DFT results

When La₃Zn₃Si₂Ge (No. 155) is calculated with r²SCAN, the crystallographic density D_x is 5.997 g cm⁻³, the average nearest-neighbour interatomic distance is 2.711 Å, the unit-cell parameter a is 7.325 Å, the c is 13.26 Å, the average distance between Si and its 3 nearest neighbours is 2.423 Å and the average distance between Ge and its 3 nearest neighbours is 2.479 Å.
We ran PBEsol on Ti3MoAl4 (C2) and found that its ΔE_f is -0.29 eV atom⁻¹.
When intermetallic Mn₅Ga (No. 65) is calculated with PBEsol, the frequency of the lowest Γ-point optical mode (negative values denote imaginary frequencies) is 181.1 cm^-1.
Experimentally, ZrSi (Pnma) has a volume of 17.41 Å³/atom (diffraction). When alpha-zirconium monosilicide (No. 62) is calculated with r²SCAN+rVV10, the average volume per atom is 17.6 A^3/atom.
We ran SCAN+rVV10 on TiSiC₂ (No. 160) and found that its average volume per atom is 11.6 A^3/atom.
We ran r²SCAN on SnHfO3 (R3m) (-3% biaxial strain in the (0001) plane) (remark: without LO-TO splitting) and found that its highest optical phonon frequency at Γ is 656 cm^-1.
We ran HSE06 on TaRuAs (F-43m) and found that its theoretical E_g is 1.31 eV.
We ran PET-OMat-S (machine-learned potential) on Al₅P₃NSb (No. 160) (remark: without LO-TO splitting) and found that its highest optical phonon frequency at Γ is 643 cm^-1.
When Ta₄C₃O (No. 221) is calculated with SevenNet-0 (machine-learned potential), the average volume per atom is 11.2 A^3/atom.
We ran r²SCAN+D3(BJ) on SnS₂ (tin disulfide) (No. 166) ((0001) in-plane biaxial strain of -1.6%) and found that its strain component in the direction normal to (0001) is 1.136 %.
When intermetallic Ta₄Nb₅ (No. 164) is calculated with rSCAN, the theoretical E_g is 0.00 eV.
We ran MACE-MPA-0 (machine-learned potential) on intermetallic Au₃AgNi₂ (No. 123) and found that its ΔE_f is 0.05 eV atom⁻¹.
We ran GW (G0W0 from HSE06) on spinel CdAl2O4 (Fd-3m) (+3% shear strain between [110] and [001]) and found that its theoretical minimum direct energy gap is 5.194 eV.
We ran PBEsol on vanadium iridium carbide (V₂IrC) (No. 160) and found that its single-crystal elastic constant C13 is 173.2 GPa, its single-crystal elastic constant C33 is 582.3 GPa, its single-crystal elastic constant C44 is 139.2 GPa, its polarization-averaged intraband plasma energy is 4.189 eV, its ab-plane unscreened plasma frequency is 4.682 eV and its ħω_p,c is 2.966 eV.
When TeAsCl (No. 186) is calculated with PET-MAD-S 1.6+D3(BJ) (machine-learned potential) (remark: without LO-TO splitting), the highest optical phonon frequency at Γ is 272 cm^-1.
When WS (tungsten monosulfide) (No. 187) is calculated with HSE12, the electronic DOS in a window of about ±0.2 eV centered on the Fermi energy is 0.617 states/eV per atom and the Fermi-surface average of v_F is 7.797 10⁵ m/s.
Measurements on SrGa2O4 (P21/c) find a volume of 14.42 Å³/atom (diffraction). When SrGa2O4 (Pnma) is calculated with r²SCAN+D3(BJ)-ATM, the average volume per atom is 10.9 A^3/atom.
When Cs₂Rb₂BeAsP (No. 160) ((0001) in-plane biaxial strain of +2.25%) is calculated with r²SCAN+D3(BJ)-ATM, the total (electronic + ionic) dielectric constant is 8.6.
We ran r²SCAN on magnesium cadmium zinc oxide (MgCdZnO₃) (No. 164) (-3% strain applied along the [0001] axis) and found that its theoretical E_g is 1.80 eV.
When Be₂Sn₂P₃As (No. 5) ((001) in-plane biaxial strain of -1.2%) is calculated with r²SCAN, the average volume per atom is 20.1 A^3/atom.
We ran M06-2X on K4CdAs2 (R-3m) (on the lattice of K4CdP2) and found that its theoretical E_g is 2.91 eV.
When titanium gold carbide (Ti₂AuC) (No. 166) is calculated with MACE-MPA-0 (machine-learned potential), the average volume per atom is 14.2 A^3/atom.
Experimentally, Ba3SnO (Pm-3m) has a volume of 32.34 Å³/atom (diffraction). When antiperovskite Ba3SnO (Pm-3m) is calculated with HSE06, the average volume per atom is 32.6 A^3/atom.
We ran r²SCAN on rubidium magnesium oxide (Rb₂MgO₂) (No. 72) and found that its frequency of the lowest Γ-point optical mode (negative values denote imaginary frequencies) is 51.90 cm^-1, its average high-frequency dielectric constant is 2.937 and its static refractive index n(0) averaged over directions is 1.714.
When In₂GaAlAsP₃ (No. 8) is calculated with HSE06, the theoretical E_g is 1.84 eV.
We ran HSE06+D3 on Bi₂OS₂ (No. 129) ((110) in-plane biaxial strain of -3%) and found that its average volume per atom is 20.5 A^3/atom.
When tungsten indium gallium oxide (W₂InGaO₈) (No. 44) is calculated with PBEsol, the average volume per atom is 11.3 A^3/atom.
We ran LDA on intermetallic AuAg₂Sn (No. 156) and found that its electronic DOS in a window of about ±0.2 eV centered on the Fermi energy is 0.303 states/eV per atom and its Fermi-surface average of v_F is 11.10 10⁵ m/s.
When GaVO₄ (gallium vanadate) (No. 82) is calculated with PBEsol (remark: without LO-TO splitting), the highest optical phonon frequency at Γ is 984 cm^-1.
We ran PBEsol on BaSr2CaSe4 (Cmmm) (-0.75% biaxial strain in the (010) plane) and found that its ΔE vs. the undeformed cell is 1.241 meV atom⁻¹ and its mean biaxial stress (tension positive) is -0.907 GPa.
When vanadium titanium germanide (VTiGe) (No. 189) is calculated with BLYP, the electronic DOS in a window of about ±0.2 eV centered on the Fermi energy is 0.846 states/eV per atom.
When Ti₄S₅Te₃ (No. 156) is calculated with HSE06+D3(BJ), the average volume per atom is 20.7 A^3/atom.